DFT results

| Formula | Space group | System | Functional | Remark | Result | experiment |
|---|---|---|---|---|---|---|
| rhenium (Re) | P6_3/mmc, hexagonal | (0001) facet, film thickness 4.5 Å | WC | - | specific surface energy 2.90 J/m2 | - |
| orthorhombic indium(II) sulfide | Pnnm, orthorhombic | - | r²SCAN+D3(BJ)-ATM | - | mean atomic volume 24.0 A^3/atom | volume = 23.29 Å³/atom (diffraction) |
| Li2Sr2CTe | Pmn21 | (100) surface, 6.2 Å film | DFT (LDA) | - | valence band maximum below the vacuum level 3.06 eV | - |
| ordered Si0.25Ge0.75 | P-4m2, tetragonal | Bi atom occupying a Si lattice site (Bi(Si)), 1 out of 8 | MACE-MPA-0 (machine-learned potential) | - | ΔE_sub 0.95 eV | - |
| AgAu2 | Immm, orthorhombic | (010) facet, film thickness 6.1 Å | DFT (LDA) | - | density of states within about 0.2 eV of the Fermi energy 0.312 states/eV per atom | - |
| FeCuLi4Cl8 | C2/m, monoclinic | - | PET-OMat-S (machine-learned potential) | - | B0 31 GPa | - |
| TiHf2N3 | P-3m1, trigonal | (10-10) facet, film thickness 10.9 Å | DFT-PBE | - | mean distance to the closest neighbouring atom 2.112 Å; film thickness t from the outermost nuclear positions 9.752 Å; shortest interatomic distance 1.923 Å | - |
| 2H-molybdenum(IV) telluride | P6_3/mmc, hexagonal | - | HSE06@PBE | - | calculated E_gap 1.13 eV | band gap = 0.86 eV (2H, 300 K, near-infrared transmission in diamond anvil cell) |
| ordered Ge0.0625Si0.9375 | Cm, monoclinic | P atom occupying a Si lattice site (P(Si)) (site 3 of 15), 1 out of 45 | DFT-r2SCAN | doubtful | ΔE_sub 0.32 eV | - |
| AgP2SbSe6 | C2, monoclinic | atomically thin sheet, thickness of 2 layers | DFT-PBE | - | directional harmonic mean hole mass ⟨1/mh*⟩⁻¹ 0.958 m_0 | - |
| ordered W0.25Mo0.75S2 | Pmm2, orthorhombic | neutral Mo monovacancy (V(Mo)) (site 1 of 3), 24-atom supercell | DFT (LDA) | doubtful: the moment doesn't fit the electron count, so bands are partly filled on this k-mesh | M_tot per cell 1.699 Bohr magnetons; largest local spin magnetic moment μ_spin 0.238 Bohr magnetons | - |
| ordered Bi2PTe2.5Se0.5 | P3m1, trigonal | neutral Bi monovacancy (V(Bi)) (site 1 of 4), supercell size: 36 atoms, reference: pure elements | DFT-PBEsol | - | E_f 1.54 eV | - |
| ordered LaB2O4Br0.5Cl0.5 | P1, triclinic | - | DFT-r2SCAN | - | mean atomic volume 13.8 A^3/atom | - |
| Al3PN2 | Cmc2_1, orthorhombic | (110) facet, film thickness 15.1 Å | DFT-HSE06 | - | calculated Eg (direct) 3.601 eV | - |
| B1 aluminium nitride | - | (110) facet, film thickness 5.7 Å | PBE+D3(BJ) | - | valence band maximum below the vacuum level 4.55 eV | AlN (P63mc): ionisation energy = 9.5 eV (air-exposed epitaxial film, unchanged after sputter and anneal, synchrotron ARUPS) |
| Ga2S2Te | I4_1md, tetragonal | Zn atom occupying a Ga lattice site (Zn(Ga)), 25% Zn-doped | DFT-PBEsol | - | a-axis lattice constant 7.015 Å; cell length c 10.27 Å; average distance from the dopant site to its 4 nearest neighbors 2.407 Å; ΔV/V (per-atom volumes) -0.796 % | - |